Calculated properties

Compound, Space group, Case, experimental value, Method, Remark, Result
CdZn2O3, Cm, +3% axial strain along [100] at fixed cross-section, -, GGA-PBEsol, doubtful, strain energy per atom 5.665 meV/atom
trigonal BaSi2, P-3m1, "(0001)-plane biaxial strain: -4.5%, cell clamped out of plane", "BaSi2 (orthorhombic, Pnma): highest zone-centre phonon 486 cm⁻¹ (film, Raman microscopy)", GGA-PBE, without LO-TO splitting, maximum zone-center phonon frequency (no LO-TO splitting) 474 cm^-1
ordered Mg0.2Zn0.8O, P6_3mc, -, "Mg0.2Zn0.8O (wurtzite, P63mc): band gap 3.58 eV (film, 300 K, UV-Vis transmittance and reflectance)", HSE06@PBE, -, computed smallest direct gap 2.885 eV
Cu2SiP2, Pmmm, -, -, GGA-PBEsol, -, electronic DOS in a window of about ±0.2 eV centered on the Fermi energy 0.406 states/eV per atom
Ta3WO8, Immm, under an applied pressure of 20 GPa, -, GGA-PBEsol, -, electronic DOS in a window of about ±0.4 eV centered on the Fermi energy 0.397 states/eV per atom
zinc-blende AlP, F-43m, "+2.4% biaxial strain in the (110) plane, other dimensions held", -, SevenNet-l3i5+D3(BJ) (machine-learned potential), -, frequency of the lowest Γ-point optical mode (negative values denote imaginary frequencies) 379.9 cm^-1
Cs2SrV4O12, P4/mmm, +3% [001] uniaxial strain, -, r²SCAN, doubtful, hole effective mass (harmonic mean over directions) 3.261 m0
ordered Sn0.2Si0.8, R3m, +2.4% (0001) biaxial strain, -, SevenNet-0 (machine-learned potential), -, strain energy per atom 9.881 meV/atom; avg. in-plane stress (+ = tension) 2.856 GPa
ordered Sn0.75Si0.25O2, P2, +1% [100] uniaxial strain, -, PET-OMat-S (machine-learned potential), -, mean atomic volume 11.2 Å^3/atom
TiMoS4, P-6m2, -, -, LDA, without LO-TO splitting, maximum zone-center phonon frequency (no LO-TO splitting) 445 cm^-1
InGa2AlO6, R3, -, -, GGA-PBE, doubtful: it includes the strain energy of another functional's geometry, formation energy from the elements -1.95 eV atom⁻¹
PbO, -, "sheet, +2.4% uniaxial strain in its plane, at right angles to a shortest lattice vector, other dimensions held", -, GLLB-SC, -, effective mass of electrons 0.46 m0
AgPd6AuSn4, C2/m, +1% (001) biaxial strain, -, GGA-PBEsol, -, a 13.93 angstrom; unit cell dimension b 4.595 angstrom; c-axis lattice parameter 7.824 angstrom; density 11.55 g/cc; mean nearest-neighbour distance 2.709 angstrom; shortest Ag–X distance (X in the first shell) 2.826 angstrom
ordered Zr0.5Ti0.5Si2, F222, +1.2% [100] uniaxial strain, -, GGA-PBE, -, electronic DOS in a window of about ±0.2 eV centered on the Fermi energy 0.358 states/eV per atom; strain energy per atom 1.758 meV/atom; longitudinal stress in uniaxial tension (+) or compression (−) 3.145 GPa
tausonite (SrTiO3), -, +0.8% [110] uniaxial strain, "unstrained SrTiO3 (cubic perovskite, Pm-3m): smallest direct gap 3.77 eV (single crystal, 300 K, spectroscopic ellipsometry)", LDA, -, computed smallest direct gap 2.132 eV
BaPbHf2O6, P4/mmm, -, -, GGA-PBEsol, -, effective mass of electrons 0.65 m0
NbOI2, C2, -, -, r2SCAN+rVV10, -, frequency of the lowest Γ-point optical mode (negative values denote imaginary frequencies) 54.61 cm^-1
HfO2, Pca21, +1.5% biaxial strain in the (001) plane, -, LDA, -, strain energy per atom 7.426 meV/atom; avg. in-plane stress (+ = tension) 7.239 GPa
Ba2OI2, Cmmm, +2% [010] uniaxial strain, -, WC, -, computed E_gap 2.55 eV
TiS2, P-3m1, -, -, LDA, -, electronic DOS in a window of about ±0.2 eV centered on the Fermi energy 0.214 states/eV per atom; Fermi-surface average of v_F 3.921 10⁵ m/s
In2GaAlO4, P-3m1, -, -, GGA-PBE, -, bulk elastic modulus 136 GPa
Al2CO, R3m, -, -, GGA-PBE, -, frequency of the lowest Γ-point optical mode (negative values denote imaginary frequencies) 186.5 cm^-1
GeBi2Sb2Te7, P-3m1, -4.5% [11-20] uniaxial strain, -, rev-vdW-DF2, -, strain energy per atom 11.81 meV/atom; longitudinal stress in uniaxial tension (+) or compression (−) -2.620 GPa
Nb3WO8, C2/m, +1.5% axial strain along [010] at fixed cross-section, -, GGA-PBEsol, -, strain energy per atom 2.853 meV/atom; longitudinal stress in uniaxial tension (+) or compression (−) 5.596 GPa
InGaAl2O6, Cm, -, -, PBE+D4, -, hole effective mass (harmonic mean over directions) 3.545 m0
AgCu3O2, R-3m, at 8 GPa, -, GW (G₀W₀@PBE), "doubtful: the step to a band edge, which was taken from another method's bands, may not hold here", computed E_gap 1.21 eV
γ-TiAl, P4/mmm, at 6 GPa, -, CHGNet 0.3.0 (machine-learned potential), -, mean atomic volume 15.5 Å^3/atom
Na4FeO3, Cc, ferromagnetic order, Na4FeO3 (Cc): volume 14.99 Å³/atom (diffraction), r²SCAN, -, mean atomic volume 14.6 Å^3/atom
Fe2PCl, P3m1, using the Co2PCl cell parameters, -, GGA-PBEsol, -, computed E_gap 0.00 eV
CeAg2P2, P4/nmm, -, -, GGA-PBEsol, -, net spin moment 0.17 μ_B/atom
Mg3Zn5O8, Cm, -1% uniaxial strain along [100], -, GGA-PBEsol, -, effective mass of electrons 0.22 m0
wurtzite InSb, -, +0.75% [1-100] uniaxial strain, -, GGA-PBEsol, -, frequency of the lowest Γ-point optical mode (negative values denote imaginary frequencies) 28.05 cm^-1